With HSE06@PBE, we obtain for cubic AlN (F$\bar{4}$3m) a calculated direct band gap of 5.515 eV. In experiments on AlN (F-43m), the smallest direct gap is 5.93 eV (film, spectroscopic ellipsometry). Calculations on trigonal Zn$_2$MgO$_3$ (P3m1) (uniaxially strained by +1.5% along [0001]) with GW (G0W0 from PBE) yield a calculated direct band gap of 2.600 eV. In experiments on Zn2MgO3 (alloy, P63mc), the band gap is 3.99 eV (film, optical transmission). With LDA, we obtain for wurtzite CdSe (P6$_3$mc) (at a pressure of 2 GPa) a calculated direct band gap of 0.497 eV. Experiment gives CdSe (wurtzite, P63mc) at ambient pressure a band gap of 1.73 eV. Calculations on zinc-blende BP (F-43m) with r2SCAN yield a calculated direct band gap of 3.608 eV. When BP (F-43m) is measured, the smallest direct gap is 4.25 eV (film, photo- and electroreflectance). With GLLB-SC, we obtain for α-GeTe (under biaxial strain of -2% in the (0001) plane) a calculated direct band gap of 1.055 eV. With r2SCAN, we obtain for diamond (C) (at a pressure of 15 GPa) a calculated direct band gap of 5.933 eV. When C (diamond, Fd-3m) at ambient pressure is measured, the smallest direct gap is 7.02 eV (single crystal, 295 K, type IIb, optical). Calculations on trigonal GaScYN$_3$ (P3m1) with HSE06 yield a calculated direct band gap of 2.960 eV. With PBE+D3, we obtain for lithium nitrate (R-3c) a calculated direct band gap of 3.361 eV. Calculations on cubic ZnSe (F$\bar{4}$3m) (with the lattice vectors of ZnS) with GW (G0W0 from PBE) yield a calculated direct band gap of 3.158 eV. When unstrained ZnSe (wurtzite, P63mc) is measured, the band gap is 2.8 eV (0 K, direct). Calculations on cubic SnPtTi (F$\bar{4}$3m) (with the lattice vectors of TiPtGe) with PBEsol yield a calculated direct band gap of 1.802 eV. Calculations on rock-salt NaBr (Fm$\bar{3}$m) (under biaxial strain of +1% in the (111) plane) with LDA yield a calculated direct band gap of 3.762 eV. When unstrained NaBr (rock-salt, Fm-3m) is measured, the band gap is 7.5 eV (approximate). With PBEsol, we obtain for rhombohedral AlBNAs (R3m) a calculated direct band gap of 0.606 eV. With HSE06@PBE, we obtain for B1 MgSe (uniaxially strained by -1.5% along [110]) a calculated direct band gap of 3.576 eV. Experiment gives unstrained MgSe (zincblende, F-43m) a band gap of 4.0 eV. Calculations on hexagonal ScLaO$_3$ (P$\bar{6}$m2) with HSE03 yield a calculated direct band gap of 3.108 eV. Experiment gives ScLaO3 (Pnma) a band gap of 6.0 eV (onset of optical conductivity). Calculations on layered LCO (R$\bar{3}$m, #166) (-1.2% biaxial strain in the (0001) plane) with PBEsol (remark: doubtful) yield a calculated direct band gap of 1.039 eV. With GW (G0W0 from PBE), we obtain for trigonal AlBN$_2$ (P3m1) (under uniaxial strain of -2.25% in the [1$\bar{1}$00] direction, other dimensions fixed) a calculated direct band gap of 6.767 eV.